Calculated properties

| Formula | Symmetry | System | Functional | Remark | ion-clamped dielectric constant | observed |
|---|---|---|---|---|---|---|
| monoclinic Ca4GdO(BO3)3 | Cm, #8 | - | hybrid DFT (HSE06) | - | 2.90 | - |
| corundum (Al2O3) | - | - | HSEsol | - | 3.05 | electronic permittivity = 3.1 (single crystal, 300 K) |
| magnesite (MgCO3) | R-3c | - | RPBE | - | 2.71 | - |
| cubic BaSnO3 | - | - | revPBE | - | 5.42 | electronic permittivity = 4.3 (cubic perovskite, single crystal, 300 K, spectroscopic ellipsometry) |
| beta-CdP2 | P43212 | on the r2SCAN structure | DFT (PBEsol) | on the structure from r²SCAN | 10.2 | CdP2 (tetragonal): electronic permittivity = 7.7 (single crystal, along c, 300 K, infrared reflectivity oscillator fit) |
| perovskite KZnF3 | Pm-3m, #221 | - | r2SCAN+D3 | - | 2.28 | electronic permittivity = 2.17 (single crystal, infrared reflectivity at room temperature) |
| cubic KTaO3 | Pm-3m, #221 | - | DFT (r2SCAN) | - | 4.90 | electronic permittivity = 4.592 |
| orthorhombic BaZnF4 | Cmc21, #36 | - | DFT (PBEsol) | - | 2.57 | - |
| rock-salt RbI | Fm-3m, #225 | - | B3LYP | - | 2.52 | electronic permittivity = 2.63 (NaCl structure, square of refractive index) |
| triclinic K2Mo2O7 | P-1, #2 | - | r2SCANh | - | 3.04 | - |
| Ruddlesden-Popper Sr2TiO4 | I4/mmm, #139 | - | PBE+D3 | - | 4.98 | electronic permittivity = 4.5 (powder, infrared reflectivity fit) |
| rutile ZnF2 | P42/mnm, #136 | - | DFT (r2SCAN) | - | 2.39 | - |
| orthorhombic Sb2Se3 | - | - | DFT (r2SCAN) | - | 13.0 | electronic permittivity = 15.1 (Sb2S3 type, single crystal, along c, 90 K, infrared reflectivity) |
| scheelite SrWO4 | - | - | DFT (r2SCAN) | - | 3.34 | - |
| brucite Mg(OH)2 | P-3m1 | - | PBE+D3 | - | 2.66 | electronic permittivity = 2.5 (brucite, single crystal, along c, square of measured refractive index) |
| α-Bi2O2(SeO3) | Aem2 | - | DFT (PBEsol) | - | 5.26 | - |
| NaCl-type CsF | - | - | r2SCAN+D3 | - | 2.29 | electronic permittivity = 2.16 |
| zircon (ZrSiO4) | - | - | r2SCANh | - | 3.71 | electronic permittivity = 3.84 (zircon, at optical frequencies, approximate) |
| fluorite CeO2 | - | - | RPBE | - | 7.97 | electronic permittivity = 5.31 (fluorite) |
| paratellurite (TeO2) | - | on the r2SCAN+D4 structure | DFT (r2SCAN) | - | 5.11 | electronic permittivity = 5.38 (alpha, tetragonal paratellurite, single crystal, along c, 300 K, FT-IR reflectance) |
| gadolinium orthoferrite (GdFeO3) | - | on the r2SCAN+rVV10 structure | hybrid DFT (HSE06) | on the structure from r²SCAN+rVV10 | 5.11 | - |
| trigonal Sr5Nb4O15 | P-3c1, #165 | - | PBE+D3 | - | 4.87 | - |
| eskolaite (Cr2O3) | - | - | PBEsol+U | on the crystal relaxed again in that | 6.44 | electronic permittivity = 6.5 (square of refractive index) |
| tetragonal KN3 | - | - | DFT (r2SCAN) | - | 2.48 | electronic permittivity = 2.3 |
| rhombohedral PrAlO3 | - | - | r2SCANh | - | 4.13 | - |
| inverse spinel MgFe2O4 | Imma, #74 | on the r2SCAN+U structure | r2SCAN+U with independent particles and HSE06's gap | - | 4.44 | - |
| spinel CoCr2O4 | Fd-3m, #227 | on the r2SCAN structure | hybrid DFT (HSE06) | on the structure from r²SCAN | 4.72 | - |
| Ba3MgSb2O9 | P63/mmc | - | DFT (r2SCAN) | - | 3.68 | - |
| cristobalite-type BPO4 | I-4, #82 | - | revPBE | - | 2.57 | electronic permittivity = 2.7 (tetragonal I-4, single crystal, in the basal plane, 300 K, FTIR reflectivity) |
| rutile TiO2 | P42/mnm, #136 | - | BLYP | - | 7.88 | electronic permittivity = 7 (rutile, single crystal, direction not clearly stated) |
| B1 BaS | - | - | PBE0 | - | 4.24 | electronic permittivity = 4.5 (rock-salt) |
| scheelite-type NaIO4 | I41/a | - | B3LYP | - | 2.73 | - |